{"compound": "Na3RuF7", "space_group": "Cm", "method": "DFT-r2SCAN", "remark": "doubtful", "mean electron mass [m_e]": 8.43}
{"compound": "SnSe₂", "space_group": "I4/mcm", "method": "RPA@r2SCAN", "energy of formation [eV/atom]": -0.24, "observed": "SnSe2 (P-3m1): formation enthalpy -120 kJ/mol (298 K, thermochemical tables)"}
{"compound": "Pd3Au2In2", "space_group": "C2/m", "method": "DFT-r2SCAN", "energy of formation [eV/atom]": -0.41}
{"compound": "SrRhAg₂F₈", "space_group": "I4̄m2", "system": "under 2 GPa", "method": "DFT-r2SCAN", "volume [Å³/atom]": 13.3}
{"compound": "InMoIr₂", "space_group": "P4/mmm", "method": "DFT-HSE06", "density of states within about 0.2 eV of the Fermi level [states/eV per atom]": 0.380, "mean Fermi velocity [10⁵ m/s]": 7.861}
{"compound": "Ni₄AgSn₂Sb", "space_group": "I4/mmm", "method": "HISS", "remark": "doubtful: the k-mesh, or the interpolation on it, may be too coarse", "density of states within about 0.2 eV of the Fermi level [states/eV per atom]": 0.384}
{"compound": "BiFeO₃", "space_group": "R3m", "method": "DFT-HSE06", "calculated band gap [eV]": 2.70}
{"compound": "Ca₂Se₃", "space_group": "P1̄", "method": "DFT (LDA)", "volume [Å³/atom]": 24.5}
{"compound": "COSe", "space_group": "R3m", "system": "+1.5% biaxial strain in the (10-10) plane", "method": "rVV10", "volume [Å³/atom]": 22.7}
{"compound": "NiSnCl6", "space_group": "R-3", "method": "TPSS", "largest spin moment on one atom [μB]": 1.508}
{"compound": "TlErS₂", "space_group": "P6₃/mmc", "method": "DFT-PBEsol", "density [g/cm³]": 7.379, "mean distance to the nearest neighbour [Å]": 2.816, "lattice constant a [Å]": 3.941, "lattice constant c [Å]": 14.58, "mean distance from the Tl site to its 6 nearest neighbours [Å]": 3.156, "observed": "TlErS2 (alpha-NaFeO2 type, R-3m): density 6.9 g/cm³"}
{"compound": "Sc₄Al₃N₇", "space_group": "R3m", "method": "DFT-PBEsol", "calculated smallest direct gap [eV]": 1.325}